DFT results

Calculations on TaCuSi (space group P63/mmc) (on the lattice of HfCuSi) with LDA (VWN) yield a density of states N(E) averaged over approximately EF ± 0.2 eV of 0.396 states/eV per atom.
Measurements on unstrained Ca2Ta2O7 (Fd-3m) find a volume of 12.67 Å³/atom (diffraction). Calculations on Ca2Ta2O7 (space group Fd-3m) (-2% biaxial strain in the (001) plane) with r2SCAN yield a cell volume per atom of 12.6 A^3/atom.
Calculations on Pd2S2SeTe (space group P1) with r2SCAN yield a unit-cell edge length a of 8.189 angstrom, a lattice constant b of 8.192 angstrom, a unit cell dimension c of 10.03 angstrom, a density ρ of 5.813 g cm⁻³, a nearest-neighbor distance averaged over all atoms of 2.334 angstrom and a minimum distance from Te to its nearest neighbors of 2.431 angstrom.
Calculations on fcc Ar (space group Fm-3m) (-0.8% biaxial strain in the (111) plane) with rVV10 yield a cell volume per atom of 33.7 A^3/atom.
Calculations on GeO14Sc4Si3 (space group R-3m) with MS-B86bl yield an onset of the high-absorption region (α ≥ 10/μm) of 5.192 eV, a reflectance R at λ = 589 nm of 12.50 %, a n(589 nm) of 2.094, an extinction coefficient κ (λ = 589 nm) of 0.000, a n(193 nm) of 2.433 and an extinction coefficient κ (λ = 193 nm) of 0.984.
With optB86b-vdW, we obtain for Magnéli phase O49W18 (+1.5% (001) biaxial strain, out-of-plane dimension fixed) a density of states N(E) averaged over approximately EF ± 0.4 eV of 0.194 states/eV per atom.
With mBEEF, we obtain for Rh2Cu7 (space group P-31m) (remark: doubtful: it includes the strain energy of another functional's geometry) a formation energy per atom of 0.01 eV per atom.
With HSE06, we obtain for CuGeLu3S7 (space group P63) (2.5 GPa) a (V − V0)/V0 of -3.810 %.
Calculations on CTe2 (space group Pbcn) with HSE06+D3 yield a computed Eg^dir of 1.598 eV and a harmonic average of the effective mass of holes over crystal directions of 0.491 m_0.
In the lab, unstrained Bi2Se3 (R-3m) shows a volume of 28.38 Å³/atom (diffraction). With r2SCAN, we obtain for Bi2Se3 (space group P31c) (biaxially strained by -1% in the (10-10) plane) a cell volume per atom of 30.5 A^3/atom.
Calculations on CuIO (space group Pna21) with r²SCAN+D3(BJ) yield a formation energy per atom of -0.41 eV per atom.
With LAK, we obtain for Ga4LaMg (space group P6/mmm) a formation energy per atom of -0.48 eV per atom.
Calculations on AlAsInP (space group Cm) with PBEsol yield a formation energy per atom of -0.34 eV per atom.
With r2SCAN, we obtain for Hf3N6Sc2Y (space group C2/m) (biaxially strained by +1% in the (010) plane) a longest N bond length in the first coordination shell of 2.388 angstrom and an out-of-plane strain normal to (010) of -0.506 %.
With PBEsol, we obtain for HKP (space group P1) (uniaxial strain ∥ [100]: -1.5%) a unit-cell edge length a of 4.812 angstrom, a lattice constant b of 5.641 angstrom, a unit cell dimension c of 6.006 angstrom, a density ρ of 1.662 g cm⁻³, a nearest-neighbor distance averaged over all atoms of 1.856 angstrom and a minimum distance from K to its nearest neighbors of 2.631 angstrom.
With PET-OMat-S (machine-learned potential), we obtain for ZrTiVN3 (space group P3m1) (-4.5% biaxial strain in the (11-20) plane) a strain energy per atom of 62.20 meV/atom and an average in-plane stress (tensile positive) of -23.32 GPa.